DFT results

According to DFT (r2SCAN), YBS3 (space group P21/c) has a volume of 19.4 Å³ per atom. At the AFQMC on cohesion (against r2SCAN) level, BeK2S2 (space group Ibam) shows a correction by AFQMC to the cohesive energy of 0.00 eV per atom. At the DFT (r2SCAN) level, Ti2CdS4 (space group Fd-3m) shows a largest atomic moment of 0.79 μB, a magnetisation of 0.16 T, a size of the spin polarisation at Fermi level of 100 % and a lead of parallel spins over the best other order of 20 meV per magnetic atom. According to hybrid DFT (HSE06), WZnSr2O6 (space group P21/c) has a calculated band gap of 4.60 eV. In the lab, Ga2MgSe4 (I-4) shows a band gap of 2.96 eV (defect chalcopyrite-like, tetragonal, powder, 300 K, UV-Vis-NIR diffuse reflectance). At the HSE06+D3 level, Ga2MgSe4 (space group I-4) shows a calculated least direct gap of 3.06 eV, a density of 4.70 g/cm³ and an energy above competing phases of 9 meV/atom. In the lab, MgNaF3 (Pnma) shows a formation enthalpy of -3.557 eV/atom (298 K). According to DFT (PBE), perovskite MgNaF3 (space group Pnma) has a formation energy of -3.22 eV per atom. At the DFT (r2SCAN) level, Fe2CoSiN4 (space group Pmn21) shows a net magnetic moment of 0.00 μB per atom. At the DFT (r2SCAN) level, TiBaS3 (space group Cm) shows a density of 4.03 g/cm³, an energy above competing phases of 12 meV/atom and a cohesive energy of 5.04 eV/atom. According to DFT (PBEsol), InAuHf (space group F-43m) has a Bader charge of Au of -1.77 e. According to DFT (r2SCAN), Fe3MoB2 (space group Fmm2) has a net magnetic moment of 0.00 μB per atom. At the DFT (r2SCAN) level, Ni3Th2S2 (space group P21/m) shows a net magnetic moment of 0.00 μB per atom. According to DFT (PBE), hexagonal CrH has a density of 6.55 g/cm³, an energy above competing phases of -15 meV/atom, a cohesive energy of 3.21 eV/atom and a states at Fermi level of 0.53 per eV per atom.